Simulation summary

At the DFT-r2SCAN level, alpha-BaZrP$_{2}$O$_{8}$ shows a formation energy per atom of -3.08 eV atom⁻¹.

At the DFT-PBEsol level, CaLaNb2O6 [R32] shows a formation energy per atom of -2.87 eV atom⁻¹.

At the r²SCAN+D3(BJ) level, Cs$_{2}$Na$_{2}$OI$_{2}$ [I4/mmm] shows a formation energy per atom of -1.59 eV atom⁻¹.

According to DFT (LDA), Cd3SnS4 [P4/mmm] has a formation energy per atom of -0.58 eV atom⁻¹.

At the DFT-HSE06 level, BaSr$_{5}$SSe$_{3}$Te$_{2}$ [Cm] shows a formation energy per atom of -2.15 eV atom⁻¹.

At the PET-OMat-S (machine-learned potential) level, CsLiZnSe$_{2}$ [I$\bar{4}$m2] shows a formation energy per atom of -1.10 eV atom⁻¹.

According to PET-OMat-S (machine-learned potential), Na4AgI5 [Immm] has a formation energy per atom of -1.15 eV atom⁻¹.

At the MS1 level, V$_{4}$Pt [R$\bar{3}$m] shows a formation energy per atom of -0.39 eV atom⁻¹.

According to SevenNet-l3i5 (machine-learned potential), TiWC [I41md] (remark: doubtful: it relaxed to a cell whose proportions differ from the given one's by over 8%) has a formation energy per atom of -0.44 eV atom⁻¹.

According to DFT-HSE06, rutile SnO$_{2}$ has a formation energy per atom of -1.68 eV atom⁻¹. Experiment gives SnO2 (P42/mnm) a formation enthalpy of -580.7 kJ/mol (tetragonal, 298 K).

According to r²SCAN+SOC, In$_{2}$GaAlN$_{4}$ [R3m] has a formation energy per atom of -0.51 eV atom⁻¹.

At the DFT-PBEsol level, La$_{2}$SbSe [R$\bar{3}$m] shows a formation energy per atom of -1.64 eV atom⁻¹.

According to PET-OMAD-S+D3(BJ) (machine-learned potential), Cu2SbPS8 [C2] has a formation energy per atom of -0.10 eV atom⁻¹.

At the DFT (LDA) level, CrAl [Cmcm] (remark: doubtful: it includes the strain energy of another functional's geometry) shows a formation energy per atom of 0.14 eV atom⁻¹.

According to DFT-r2SCAN, CrP [Cmcm] has a formation energy per atom of -0.15 eV atom⁻¹. Measurements on CrP (Pnma) find a formation enthalpy of -124 kJ/mol (give or take 0.044, at 298 K, by chemical transport).

According to SCAN, In$_{3}$SbTe$_{2}$ [P$\bar{3}$m1] has a formation energy per atom of -0.25 eV atom⁻¹.